First-principles data

We ran PET-OMat-S+D3(BJ) (machine-learned potential) on zinc blende AlP in F-43m, #216 and found that its G_VRH is 47.66 GPa, its Young's modulus (Voigt–Reuss–Hill average) is 121.1 GPa, its C11 is 130.4 GPa, its C12 is 66.63 GPa, its C44 is 62.42 GPa and its νH is 0.270.
We ran DFT-PBE on Ag2Au2SSe in Amm2, #38 and found that its cell parameter a is 7.919 Å, its b is 4.541 Å, its c-axis lattice parameter is 7.930 Å, its density is 8.394 g/cm3 and its average nearest-neighbor distance is 2.453 Å.
When an isolated sheet of C (+0.5% uniaxial strain in its plane, at right angles to a shortest lattice vector) is calculated with rSCAN (remark: doubtful: the k-mesh, or the interpolation on it, may be too coarse; without LO-TO splitting), the highest Γ-point phonon frequency is 1618 cm⁻¹.
When zinc-blende ZnSe in F-43m (-0.75% biaxial strain in the (110) plane) is calculated with HSE06@PBE, the calculated bandgap is 2.38 eV. As measured, unstrained ZnSe (F-43m) has a band gap of 2.67 eV (300 K, direct).
We ran DFT (LDA) on 2H-WS2 and found that its hole eff. mass (directional harmonic avg.) is 0.638 m_0. Experiment gives WS2 (single-layer 2H, P63/mmc) a hole mass of 0.45 m_e (monolayer, doped, 85 K, ARPES).
We ran HSE06@PBE on hexagonal BN (-1% uniaxial strain along [1-100]) and found that its calculated bandgap is 4.83 eV. When unstrained BN (hexagonal, P63/mmc) is measured, the band gap is 5.9 eV.
When Ba3SnTa2O9 in P-3m1, #164 is calculated with MACE-MPA-0 (machine-learned potential) (remark: without LO-TO splitting), the highest Γ-point phonon frequency is 754 cm⁻¹.
We ran DFT-PBEsol on LiCuIn2Te4 in I-4, #82 and found that its cell parameter a is 6.254 Å, its c-axis lattice parameter is 12.61 Å, its density is 5.460 g/cm3, its average nearest-neighbor distance is 2.638 Å, its minimum first-shell distance around Te is 2.557 Å and its maximum first-shell bond length around tellurium is 2.813 Å.
When RbCd2AsTe in I-4m2, #119 (on the lattice of RbCd2AsSe) is calculated with DFT-PBE, the average nearest-neighbor distance is 2.803 Å and the mean distance between the tellurium site and the 2 closest atoms is 2.747 Å.
When LiH2N in P42/ncm, #138 is calculated with MACE-MPA-0+D3(BJ) (machine-learned potential), the energy difference ΔE with respect to the I-4 phase is 22.12 meV atom⁻¹.
When Ga2AlN3 in P3m1, #156 (at 12 GPa) is calculated with DFT-PBEsol, the cell parameter a is 3.102 Å, the c-axis lattice parameter is 15.08 Å, the density is 5.511 g/cm3, the average nearest-neighbor distance is 1.885 Å, the minimum first-shell distance around Ga is 1.899 Å and the maximum first-shell bond length around gallium is 1.924 Å.
When Hf2Zr2NbN5 in I4/mmm, #139 (-1% biaxial strain in the (110) plane) is calculated with PET-OMat-S (machine-learned potential), the average volume per atom is 11.6 Å³ per atom.
We ran DFT-PBEsol on In3Te2S in I4/mmm, #139 and found that its electronic DOS in a window of about ±0.2 eV centered on the Fermi energy is 0.443 states/eV per atom.
When ordered Sn0.125Si0.875C in Cm, #8 (+3% shear strain between [001] and [010]) is calculated with LAK, the hole eff. mass (directional harmonic avg.) is 0.720 m_0.
We ran DFT (LDA) on ilmenite-type ZnTiO3 and found that its calculated smallest valence-to-conduction band gap at the same k-point is 3.012 eV. Experimentally, it has a band gap of 3.1 eV.
We ran DFT-PBEsol on Nb4AlC3 in P63/mmc and found that its cell parameter a is 3.120 Å, its c-axis lattice parameter is 24.12 Å, its density is 7.098 g/cm3, its average nearest-neighbor distance is 2.267 Å, its minimum first-shell distance around C is 2.149 Å and its maximum first-shell bond length around carbon is 2.238 Å. When it is measured, a = 3.123, c = 24.109 Å (413 MAX phase) and the density is 6.98 g/cm³.
We ran DFT-PBEsol on Al2TaNbS8 in C2, #5 (+3% biaxial strain in the (001) plane) and found that its strain-induced change in total energy is 4.888 meV atom⁻¹ and its half-trace of the in-plane stress tensor (compression negative) is 1.124 GPa.
When tetragonal K2SnCl6 is calculated with PBE+D3(BJ), the calculated smallest valence-to-conduction band gap at the same k-point is 2.694 eV.
When Cu2S in Cmcm, #63 is calculated with r²SCAN+rVV10, the G_VRH is 24.47 GPa, the Young's modulus (Voigt–Reuss–Hill average) is 64.93 GPa, the νH is 0.327, the aggregate compressional wave velocity VP is 4.128 km/s, the aggregate shear-wave velocity VS is 2.095 km/s and the Debye temperature from elastic constants is 278.6 K. As measured, Cu2S (α, orthorhombic) has a Debye temperature of 300 K.
When NbMoSe4 in Pmma, #51 (at 2 GPa) is calculated with r²SCAN+SOC (remark: doubtful), the electronic DOS in a window of about ±0.4 eV centered on the Fermi energy is 0.483 states/eV per atom.
When Ti2GaS4 in Fd-3m (at 9 GPa) is calculated with DFT-PBEsol, the density is 4.190 g/cm3.
When In2Ga5As7 in R3m, #160 (-1% biaxial strain in the (0001) plane) is calculated with GFN1-xTB (tight binding), the average volume per atom is 24.1 Å³ per atom.
When Bi2IrCoO6 in P4mm, #99 is calculated with revPBE, the electronic DOS in a window of about ±0.2 eV centered on the Fermi energy is 0.682 states/eV per atom, the DOS spin polarization near EF is -72.81 % and the maximum local spin moment is 2.140 Bohr magnetons.
When CuFeV2O7 in C2, #5 is calculated with MACE-MPA-0 (machine-learned potential) (remark: without LO-TO splitting), the highest Γ-point phonon frequency is 849 cm⁻¹.